Formula	Symmetry	System	Method	Remark	Result	experiment
Li2BiNbO6	R-3	-	DFT (PBEsol)	-	computed band gap 1.25 eV	-
Sc2FeAlO6	P4/mmm	at 12 GPa	revTPSS	-	V/N 9.2 A^3/atom	-
HCdOF	P6_3mc	-	DFT (PBE)	-	computed lowest direct band-gap energy E_dir 2.159 eV	-
V2O5	I4/mmm	with the lattice vectors of Ta2O5	DFT (PBE)	-	D(E) averaged from about 0.2 eV below to about 0.2 eV above EF 0.364 states/eV per atom; max. atomic spin moment ms 0.176 μB	-
MgZnGe2O6	C2/c	-	SevenNet-l3i5 (machine-learned potential)	-	VRH shear modulus G 38.66 GPa; Young's modulus (Voigt–Reuss–Hill average) 95.64 GPa; Voigt-Reuss-Hill Poisson ratio ν_VRH 0.237; aggregate compressional wave velocity VP 4.874 km s⁻¹; S-wave velocity of the polycrystalline material 2.862 km s⁻¹; Debye temperature from elastic constants 416.7 K	-
Co4Pt3Pd	Pmmm	-	DFT (PBEsol)	-	cell parameter a 2.648 Å; b lattice parameter 5.299 Å; lattice constant c 7.326 Å; mass per unit volume 14.98 g/cm³; mean NN distance 2.618 Å; shortest Co–X distance (X in the first shell) 2.615 Å	-
CuAu-I-type GaAs0.5Sb0.5	-	-	DFT (PBE)	-	V/N 26.9 A^3/atom	-
TaNb5N6	P-6	-	MACE-MPA-0 (machine-learned potential)	without LO-TO splitting	highest optical phonon frequency at Γ 582 cm⁻¹	-
TiSiO4	P2	-0.5% (001) biaxial strain	rigid-ion Morse (force field)	-	V/N 15.4 A^3/atom	-
Mg	Fm-3m	-	PET-OMat-S (machine-learned potential)	-	V/N 22.8 A^3/atom	Mg (P63/mmc): volume 23.24 Å³/atom (diffraction)
Ba2Ag2PAs	P-6m2	-	PBE+D3	without LO-TO splitting	highest optical phonon frequency at Γ 196 cm⁻¹	-
TiPtNi	Imm2	-	DFT (PBEsol)	-	D(E) averaged from about 0.2 eV below to about 0.2 eV above EF 0.687 states/eV per atom; average vF 3.171 10⁵ m/s	-
NaLiBa2P2	P-62m	-	DFT (PBEsol)	-	computed band gap 0.74 eV	-
γ-TiCu	-	+0.75% (001) biaxial strain	PET-OMAD-S (machine-learned potential)	-	strain energy per atom 0.994 meV atom⁻¹; avg. in-plane stress (+ = tension) 1.545 GPa	-
calcite-type SrCO3	R-3c	+3% uniaxial strain along [1-100]	DFT (PBEsol)	-	computed band gap 4.68 eV	-
In5Bi3	I4/mcm	+1.5% strain along [110], no Poisson relaxation	SevenNet-0 (machine-learned potential)	-	strain energy per atom 0.775 meV atom⁻¹; axial stress under uniaxial loading (tensile positive) 0.547 GPa	-
Al2InN3	P-3m1	-	DFT (PBE)	-	minimum optical phonon frequency ω_min at the Γ point (imaginary modes negative) 148.4 cm⁻¹; one-third of the trace of the high-frequency dielectric tensor 6.741; orientationally averaged refractive index in the long-wavelength limit 2.596; Δn (ne − no) 0.115	-
Ta3V7Si6	P-62m	-	DFT (PBEsol)	-	V/N 13.8 A^3/atom	-
skutterudite EuOs4Sb12	-	uniaxial strain ∥ [111]: +1%	DFT (PBE)	-	magnetic moment 0.36 μB per atom	unstrained EuOs4Sb12 (filled skutterudite, Im-3): saturation moment per atom 0.353 μB (single crystal, printed per Eu)
TaHfCN	R3m	-	DFT (PBEsol)	doubtful	lattice constant c 15.54 Å	-
ordered CsBa1.5Sr1.5	R3m	-	PBE+D4	-	computed band gap 0.00 eV	-
CuAl3	P4/mmm	-	MACE-MPA-0 (machine-learned potential)	-	VRH shear modulus G 26.80 GPa; Young's modulus (Voigt–Reuss–Hill average) 73.76 GPa; energy relative to the Cmmm phase -54.72 meV atom⁻¹; Voigt-Reuss-Hill Poisson ratio ν_VRH 0.376; aggregate compressional wave velocity VP 5.824 km s⁻¹; S-wave velocity of the polycrystalline material 2.594 km s⁻¹	-
Ba2TaIrO6	P4/mmm	+4.5% (001) biaxial strain, out-of-plane dimension fixed	DFT (r2SCAN)	-	mean NN distance 2.210 Å; shortest Ta–X distance (X in the first shell) 1.935 Å; longest Ta–neighbour distance in the first coordination sphere 2.147 Å	-
InAl2GaS6	R3	-	MACE-MPA-0 (machine-learned potential)	-	C44 26.30 GPa; Voigt-Reuss-Hill Poisson ratio ν_VRH 0.328; aggregate compressional wave velocity VP 5.894 km s⁻¹; S-wave velocity of the polycrystalline material 2.982 km s⁻¹; Debye temperature from elastic constants 373.1 K	-